## trigonal V$_2$Mo$_2$SeTe$_7$ in P3m1, No. 156
HSEsol results
total magnetic moment per atom: 0.17 μB/atom

## PdPtTi2 in Pm
DFT-PBEsol results
D(E) averaged from about 0.2 eV below to about 0.2 eV above E$_F$: 1.001 states/eV per atom
avg. Fermi velocity v$_F$: 3.137 10⁵ m/s

## trigonal In$_2$Hf$_3$N$_4$ in P$\bar{3}$m1, No. 164
PET-OMat-S (machine-learned potential) results
Hill shear modulus: 61.58 GPa
VRH Young's modulus: 160.4 GPa
elastic modulus C$_{11}$: 283.8 GPa
elastic modulus C$_{12}$: 83.40 GPa
elastic modulus C$_{13}$: 56.91 GPa
elastic modulus C$_{33}$: 258.8 GPa

## Sc2FeAl4Ga2 in I4/mmm
PBEsol+DMFT results
highest long-lived on-site d-electron moment in the paramagnetic (PM) phase: 0.395 μ_B
largest unscreened (instantaneous) d-shell local moment: 1.652 μ_B
quasiparticle mass renormalization: 1.191

## Th3P4-type La$_3$Te$_4$, +2% uniaxial strain along [110]
DFT (r2SCAN) results
atomic volume: 33.0 Å3/atom
lab value: unstrained La3Te4 (I-43d): volume 31.88 Å³/atom (diffraction)

## tetragonal UNi$_2$P$_2$ in I4/mmm, No. 139, +0.75% uniaxial strain along [110]
DFT-PBEsol results
spin polarization P close to the Fermi level: 40.50 %
largest local spin magnetic moment μ$_{spin}$: 1.381 μ_B
energy difference ΔE with respect to the unstrained lattice: 0.402 meV atom⁻¹
σ (uniaxial, tension positive): 1.469 GPa

## monoclinic yttrium oxyorthogermanate in C2/c, No. 15
DFT (r2SCAN) results
lattice constant a: 14.89 Å
b-axis lattice constant: 6.838 Å
cell parameter along the c axis: 10.46 Å
ρ: 4.851 g cm⁻³
average nearest-neighbour interatomic distance: 1.920 Å
conventional unit-cell parameter β: 121.9 deg
lab value: b = 6.829 Å (300 K, powder XRD, on the paper's own axes); Y2GeO5 (phase not stated): density 4.83 g/cm³

## Hf3FeNi2 in P4/mmm
PET-OMat-S (machine-learned potential) results
formation energy per atom: -0.39 eV/atom

## trigonal Y$_2$InGaC$_2$O$_2$ in P3m1, No. 156
DFT-PBEsol results
computed E$_{gap}$: 1.39 eV

## Pb2Cu2CoO2S2 in I4/mmm
DFT (r2SCAN) results
remark: doubtful: it includes the strain energy of another functional's geometry
formation energy per atom: -0.65 eV/atom

## tetragonal Rb$_2$CdSiTe$_4$ in I$\bar{4}$2m, No. 121
hybrid DFT (HSE06) results
atomic volume: 36.4 Å3/atom

## trigonal TiTa$_6$Nb$_2$ in P$\bar{3}$m1, No. 164
WC results
D(E) averaged from about 0.2 eV below to about 0.2 eV above E$_F$: 1.434 states/eV per atom